Simulation summary

When LaSi4C4 [P-6m2] is calculated with r2SCAN, the V/N is 18 Å3/atom.
We ran PET-OMAD-S (machine-learned potential) on Sc2Ga3 [Immm] (+1% isotropic strain within the (100) plane) and found that its V/N is 19 Å3/atom.
We ran rev-vdW-DF2 on ZnSnN2 [R3m] (started as R3m) and found that its V/N is 14 Å3/atom.
We ran PBEsol on Nb2RuMo [P4/mmm] and found that its V/N is 16 Å3/atom.
When Rh6CoNiAl8 [I4/mmm] (-1.5% isotropic strain within the (001) plane) is calculated with r2SCAN+rVV10, the V/N is 13 Å3/atom.
We ran rev-vdW-DF2 on TiTe2 [P63/mmc] and found that its V/N is 27 Å3/atom. In experiments on TiTe2 (P-3m1), the volume is 26.76 Å³/atom (diffraction).
We ran PET-OMat-S (machine-learned potential) on Ta3VC4 [Pm-3m] (under uniaxial strain of +1.6% in the [001] direction) and found that its V/N is 11 Å3/atom.
When lead monoxide [F-43m] is calculated with LDA, the V/N is 21 Å3/atom. In experiments on PbO (P4/nmm), the volume is 19.83 Å³/atom (295 K, diffraction).
We ran r2SCAN+D3(BJ) on C28H14Cl2N4 [P-1] (+0.75% biaxial strain in the (001) plane) and found that its V/N is 11 Å3/atom. As measured, unstrained C28H14Cl2N4 (P-1) has a volume of 11.19 Å³/atom (274 K, diffraction).
We ran PET-OMAD-S+D3(BJ) (machine-learned potential) on As5P3 [P1] (P1 ordering, 58% unlike pairs) and found that its V/N is 19 Å3/atom.
When Sc2Pd6B [Fm-3m] is calculated with LDA, the V/N is 14 Å3/atom.
When PbGeSeO6 [P312] (under uniaxial strain of -1.5% in the [0001] direction) is calculated with LDA, the V/N is 12 Å3/atom.